DFT results

Q: What does DFT (PBEsol) give for Sc2V2O7 (C2/m, #12)?
A: The largest on-site spin moment is 0.770 Bohr magnetons.

Task: estimate the rVV10+SOC result for a sheet of HoSI (Pmmn) (1 layer).
Answer: largest on-site spin moment 3.654 Bohr magnetons and largest magnitude of the atomic orbital moment μ_L 2.277 Bohr magnetons

Task: estimate the DFT (LDA) result for a neutral magnesium interstitial (Mg_i) in CaMg2S3 (P-3m1, #164) (24-atom simulation cell).
Answer: largest on-site spin moment 0.000 Bohr magnetons

Q: What does DFT (PBEsol) give for the (010) face of Fe2Nb2O7 (C2/m, #12) (12.1 Å thick film)?
A: The largest on-site spin moment is 3.427 Bohr magnetons.

Task: estimate the DFT (r2SCAN) result for substitutional ruthenium on the tantalum site (Ru_Ta) in beta-Li3TaO4 (C2/c, #15) (1 of 4 replaced) (remark: doubtful: differences from other cells or methods may come from unequal k-meshes, smearings or other settings).
Answer: largest on-site spin moment 1.682 Bohr magnetons

Q: What does DFT (r2SCAN) give for a neutral vacant aluminum site (Va_Al) (site 7 of 7) in ordered In0.125Al0.875P0.625As0.375 (Cm, #8) (32-atom simulation cell) (remark: doubtful: the cell, or its vacuum, may be too small for this result)?
A: The largest on-site spin moment is 0.243 Bohr magnetons.

Q: What does TASK give for M-GdNbO4?
A: The largest on-site spin moment is 6.749 Bohr magnetons.

Task: estimate the optPBE-vdW result for Cr substituting for Fe in FeNi6Ag (P4/mmm) (1 in 4).
Answer: largest on-site spin moment 2.773 Bohr magnetons

Q: What does DFT (r2SCAN) give for NaCuZr2F11 (P-1, #2)?
A: The largest on-site spin moment is 0.813 Bohr magnetons.

Q: What does DFT (r2SCAN) give for a (010)-oriented slab of Fe2PVO7 (~8 Å slab cut parallel to {11-20} of the hexagonal parent structure, with S occupying the outermost O sites)?
A: The largest on-site spin moment is 3.661 Bohr magnetons.

Task: estimate the r2SCAN+rVV10 result for CsCr5S8 (C2/m, #12) (remark: not the ground state).
Answer: largest on-site spin moment 2.926 Bohr magnetons

Task: estimate the vdW-DF2 result for a neutral vacant magnesium site (Va_Mg) (site 1 of 3) in Mg3CdZn3O7 (Cm, #8) (28-atom simulation cell).
Answer: largest on-site spin moment 0.464 Bohr magnetons

Task: estimate the DFT (r2SCAN) result for NiAl2O4 spinel.
Answer: largest on-site spin moment 1.625 Bohr magnetons

Q: What does DFT (r2SCAN) give for KMnF4 (P21/c, #14)?
A: The largest on-site spin moment is 3.416 Bohr magnetons.
In experiments on it, the ordered moment is 2.83 μB (for Mn, 1.5 K, neutron powder diffraction).

Task: estimate the LDA+U result for K2CoV2O7 (P-421m).
Answer: largest on-site spin moment 2.613 Bohr magnetons

Task: estimate the DFT (r2SCAN) result for the (11-20) face of BaRhBiO6 (P312, #149) (10.8 Å thick film).
Answer: largest on-site spin moment 0.697 Bohr magnetons

Q: What does hybrid DFT (HSE06) give for the (100) face of RbMgMnCl6 (C2, #5) (6.5 Å thick film)?
A: The largest on-site spin moment is 3.774 Bohr magnetons.

Q: What does PBEsol+U give for a (010)-oriented slab of Ca2MnO4 (~14 Å thick, indexed on the ordered crystal's axes, outermost Ca replaced by Pb)?
A: The largest on-site spin moment is 3.185 Bohr magnetons.

Q: What does AK13 give for substitutional niobium on the hafnium site (Nb_Hf) in NaBiHf2O6 (C2/m, #12) (1 of 6 replaced) (remark: doubtful: differences from other cells or methods may come from unequal k-meshes, smearings or other settings)?
A: The largest on-site spin moment is 0.879 Bohr magnetons.

Task: estimate the DFT (r2SCAN) result for CuTa2O6 (P-1, #2) (remark: not the ground state).
Answer: largest on-site spin moment 0.704 Bohr magnetons

Q: What does hybrid DFT (HSE06) give for Tl2MnSiSe4 (I-42m, #121) (remark: not the ground state)?
A: The largest on-site spin moment is 4.565 Bohr magnetons.

Q: What does DFT (PBEsol) give for the (010) surface of FeBi2SnO6 (P21/c) (12.0 Å film)?
A: The largest on-site spin moment is 3.394 Bohr magnetons.

Task: estimate the DFT (r2SCAN) result for the (11-20) face of RbMnVBr6 (P312, #149) (6.7 Å thick film).
Answer: largest on-site spin moment 4.468 Bohr magnetons

Task: estimate the r2SCAN+D3(BJ) result for the (100) face of Cu2Ge3O8 (C2/m, #12) (4.8 Å thick film) (remark: not the ground state).
Answer: largest on-site spin moment 0.653 Bohr magnetons